First-principles data

Experimentally, unstrained Sb2Sn3 (phase not stated) has a band gap of 0 eV (a metal, no gap).
Task: estimate the DFT-PBEsol result for Sb2Sn3 [Pn-3m] (under biaxial strain of -1% in the (001) plane).
Answer: theoretical band gap 0.00 eV

Q: What does DFT-PBEsol give for a 2D sheet of Ga2In4SSe5 (+0.75% in-plane biaxial strain)?
A: The energy relative to the unstrained structure is 0.761 meV atom⁻¹ and the mean normal membrane stress (tension positive) is 0.564 N/m.

Task: estimate the DFT-PBE result for S4SnV [P2/m] (remark: doubtful: it includes the strain energy of another functional's geometry).
Answer: formation energy per atom -0.50 eV/atom

In the lab, unstrained PbO (P4/nmm) shows a smallest direct gap of 2.84 eV (300 K, optical absorption).
Task: estimate the HSE06@PBE result for orthorhombic lead(II) oxide ([001]–[100] shear strain: +4.5%).
Answer: theoretical lowest direct bandgap 3.051 eV

Task: estimate the DFT-PBEsol result for ordered Ge0.5Si0.5O2 [Imm2] (under 2.5 GPa pressure).
Answer: theoretical lowest direct bandgap 3.925 eV

Task: estimate the RPBE result for CrFeHgZn [P4mm] (at 2 GPa) (remark: not the ground state; doubtful: it relaxed to a cell whose proportions differ from the given one's by over 8%).
Answer: atomic volume 16.0 Å^3/atom

When Co2GeMn (Fm-3m) is measured, the formation enthalpy is -127 kJ/mol (give or take 0.031, at 298 K, by direct synthesis calorimetry).
Task: estimate the SevenNet-l3i5 (machine-learned potential) result for full-Heusler Co2GeMn.
Answer: formation energy per atom -0.28 eV/atom

Task: estimate the DFT-PBEsol result for In2N5Sc2Y [Imm2] (under biaxial strain of -0.8% in the (001) plane) (remark: doubtful).
Answer: εs 48.5

Task: estimate the DFT-PBE result for HfNbO4 [P-4m2] (under uniaxial strain of -3.6% in the [110] direction).
Answer: theoretical band gap 0.00 eV

Experimentally, unstrained WS2 (P63/mmc) has a highest zone-centre phonon of 438.3 cm⁻¹ (powder, 300 K, infrared reflectance).
Task: estimate the PET-OMat-S+D3(BJ) (machine-learned potential) result for tungsten disulfide [P6_3/mmc] (under biaxial strain of -1% in the (0001) plane) (remark: without LO-TO splitting).
Answer: highest phonon wavenumber at q = 0 (without LO–TO splitting) 442 cm⁻¹

Q: What does DFT-PBEsol give for Hf2ZrNbO8 [Pmm2] (+1.6% biaxial strain in the (001) plane)?
A: The first-shell Nb bond distance (max.) is 2.049 Å and the strain perpendicular to the (001) plane is -0.700 %.

Q: What does SevenNet-l3i5+D3(BJ) (machine-learned potential) give for a 2D sheet of gallium telluride (+1.5% in-plane biaxial strain)?
A: The lowest q = 0 optical phonon frequency ν_opt (minus sign if imaginary) is 30.53 cm⁻¹.

Q: What does DFT-r2SCAN give for Al2LaLuO6 [P4/mmm]?
A: The atomic volume is 10.3 Å^3/atom.

Q: What does DFT-r2SCAN give for rocksalt cesium bromide?
A: The atomic volume is 49.0 Å^3/atom.

When Cu (Fm-3m) is measured, the C44 is 75.5 GPa, the Poisson's ratio is 0.33 (polycrystal, cast), the longitudinal speed of sound is 4700 m/s (mean value), the transverse speed of sound is 2250 m/s, or 2.25 km/s (polycrystal, ultrasonic) and the Debye temperature is 344 K (calorimetric, limit T to 0 K).
Q: What does DFT (LDA) give for copper?
A: The c44 is 114.2 GPa, the isotropic Poisson ratio (VRH) is 0.342, the longitudinal wave speed cL in a polycrystal is 5.531 km s⁻¹, the speed of sound (shear waves, polycrystal) is 2.713 km s⁻¹ and the θD^el is 409.1 K.

Q: What does DFT-PBE give for N8Si3Ti3 [R-3m]?
A: The formation energy per atom is -1.00 eV/atom.

Task: estimate the DFT (LDA) result for AgInTe2 [P-42_1m] (at the lattice parameters of YAgTe2) (remark: doubtful).
Answer: density of states N(E) averaged over approximately EF ± 0.2 eV 0.332 states/eV per atom

In the lab, AlN (P63mc) shows a volume of 10.43 Å³/atom (diffraction).
Q: What does rVV10 give for AlN [P-6m2] (started as P-6m2)?
A: The atomic volume is 12.8 Å^3/atom.

Task: estimate the DFT-PBE result for Al3PtRu4Ti2 [R3m] (under uniaxial strain of -3% in the [0001] direction).
Answer: density of states N(E) averaged over approximately EF ± 0.2 eV 0.330 states/eV per atom, energy relative to the unstrained structure 12.02 meV atom⁻¹ and uniaxial stress σ (positive in tension) -9.271 GPa

Task: estimate the DFT-PBEsol result for Mg4S2SeTe [P3m1].
Answer: reciprocal of the direction-averaged inverse hole effective mass 0.458 m0

In the lab, Sn (I41/amd) shows a volume of 27.06 Å³/atom (298 K, diffraction).
Q: What does DFT-r2SCAN give for tin [Fm-3m]?
A: The atomic volume is 27.3 Å^3/atom.

Q: What does DFT-PBEsol give for Rh3Si2 [P-3m1] (remark: without LO-TO splitting)?
A: The highest phonon wavenumber at q = 0 (without LO–TO splitting) is 370 cm⁻¹.

In the lab, SiO2 (P42/mnm) shows an optical gap of 8.75 eV (single crystal, 290 K, optical absorption threshold).
Q: What does DFT (LDA) give for β-cristobalite silica [I-42d]?
A: The theoretical lowest direct bandgap is 5.820 eV.

When FeB (Cmcm) is measured, a = 2.951, b = 7.564, c = 2.953 Å (powder, X-ray diffraction, on the paper's own axes). When FeB (Pnma) is measured, the density is 6.75 g/cm³.
Q: What does DFT-PBE give for iron monoboride [Cmcm]?
A: The crystallographic density Dx is 6.905 g/cm3, the nearest-neighbor distance averaged over all atoms is 1.970 Å, the cell length a is 2.896 Å, the b lattice parameter is 7.523 Å, the unit-cell edge length c is 2.943 Å and the average of the 7 shortest interatomic distances from the Fe site is 2.147 Å.